Simulation summary

| Formula | Symmetry | System | measured | Method | Remark | Highest-frequency Γ mode without LO–TO splitting [cm-1] |
|---|---|---|---|---|---|---|
| AuGaSTe | I212121 | - | - | r2SCAN meta-GGA | without LO-TO splitting | 310 |
| Ta5V | Cmmm | +2.25% biaxial strain in the (010) plane | - | DFT (PBEsol) | without LO-TO splitting | 211 |
| In3AlPAs3 | Pmm2 | at a pressure of 1 GPa | - | HSE06 hybrid DFT | without LO-TO splitting | 388 |
| MgScPdSn | F-43m | - | - | r2SCAN meta-GGA | without LO-TO splitting | 234 |
| CaLaZnSbO6 | Cm | - | - | HISS+SOC | without LO-TO splitting | 769 |
| InAl7N5AsP2 | Pm | +2% uniaxial deformation along [010] | - | r2SCAN meta-GGA | without LO-TO splitting | 726 |
| RbNaMgO2 | C2/c | - | - | r2SCAN+D3(BJ) | without LO-TO splitting | 586 |
| YAl2GaN4 | Pmm2 | - | - | DFT (PBEsol) | without LO-TO splitting | 699 |
| KZn2BO3Cl2 | R32 | +1.5% (0001) biaxial strain | - | DFT (PBEsol) | without LO-TO splitting | 1230 |
| Pb2Cd2S3Se | R-3m | - | - | PET-OMAD-S (machine-learned potential) | without LO-TO splitting | 247 |
| KOsF6 | R-3m | - | - | HSE06 hybrid DFT | without LO-TO splitting | 697 |
| La2ScSi2 | Immm | - | - | PET-OMAD-S (machine-learned potential) | without LO-TO splitting | 332 |
| AgI | P-3m1 | - | AgI (P63mc): highest zone-centre phonon = 112 cm⁻¹ (nanostructure, Raman scattering) | PBEsol+D3(BJ) | without LO-TO splitting | 139 |
| Be2Sn2P3As | C2 | +1.2% (001) biaxial strain | - | r2SCAN meta-GGA | without LO-TO splitting | 540 |
| ZrMo5 | P4/mmm | - | - | PET-OMat-S (machine-learned potential) | without LO-TO splitting | 251 |
| Ag2CdVTe4 | I-42m | - | - | r2SCAN meta-GGA | without LO-TO splitting | 261 |
| B3N2P | I-4m2 | at a pressure of 9 GPa | - | r2SCAN meta-GGA | without LO-TO splitting | 1080 |
| CaLaAuCu | Amm2 | - | - | r2SCAN meta-GGA | without LO-TO splitting | 189 |
| KAg2VO4 | I-42m | - | - | HSE06 hybrid DFT | without LO-TO splitting | 832 |
| Li4OBr2 | I4/mmm | - | - | PBEsol+D3 | without LO-TO splitting | 570 |
| chalcopyrite CuGaSe2 | I-42d | +1.6% uniaxial strain along [100] | unstrained CuGaSe2 (I-42d): highest zone-centre phonon = 257 cm⁻¹ (polarised infrared reflectivity) | DFT (PBEsol) | without LO-TO splitting | 241 |
| open-framework Si (Si24) | - | - | Si (Fd-3m): highest zone-centre phonon = 520 cm⁻¹ (Raman scattering) | DFT (PBEsol) | without LO-TO splitting | 528 |
| Ta2Pd | P4/nmm | strained +2.25% in shear between [001] and [100] | - | DFT (PBEsol) | without LO-TO splitting | 192 |
| Zn2SnSe4 | I-4 | - | - | r2SCAN meta-GGA | without LO-TO splitting | 242 |
| RbBa2TaO5 | Immm | -0.8% (010) biaxial strain | - | DFT (PBEsol) | without LO-TO splitting | 676 |
| Cs2Na2Mg4As3P | I4mm | at a pressure of 8 GPa | - | DFT (PBEsol) | without LO-TO splitting | 383 |
| LaCu2GeSi | I4mm | - | - | DFT (PBEsol) | without LO-TO splitting | 324 |
| Hf3SnO8 | P-43m | - | - | r2SCAN meta-GGA | without LO-TO splitting | 740 |
| Sm2ZnGa | P4/mmm | - | - | HSE06 hybrid DFT | without LO-TO splitting | 142 |
| MnPt2Ga | Fm-3m | - | - | HSE06 hybrid DFT | without LO-TO splitting | 223 |
| Sr2Au | Pnnm | -1.2% (010) biaxial strain | - | PET-MAD-S 1.6 (machine-learned potential) | without LO-TO splitting | 127 |
| YB2 | I4/mmm | - | - | DFT-LDA | without LO-TO splitting | 1094 |